Computed values

We ran WC on RbCN (space group R3m) and found that its volume is 21 Å³/atom.
We ran PET-OMat-S (machine-learned potential) on Ba$_3$SrCa$_4$Si$_4$ (space group Pm) and found that its volume is 32 Å³/atom.
We ran r2SCAN on Ir2CoNi (space group I-4m2) and found that its volume is 12 Å³/atom.
When MnCr (space group P4/mmm) (3/3 superlattice) is calculated with MEAM (force field), the volume is 12 Å³/atom.
We ran PBEsol on CaIrO$_3$ (space group Cmcm) (remark: doubtful) and found that its volume is 11 Å³/atom. When it is measured, the volume is 11.34 Å³/atom (298 K, diffraction).
We ran r2SCAN on RhIn2 (space group Fm-3m) and found that its volume is 21 Å³/atom.
When Y$_4$CdAuZn$_2$ (space group P2/m) (2/2 superlattice) is calculated with PBEsol, the volume is 23 Å³/atom.
When Li$_2$MnCl$_4$ (space group Cmmm) is calculated with r2SCAN, the volume is 20 Å³/atom.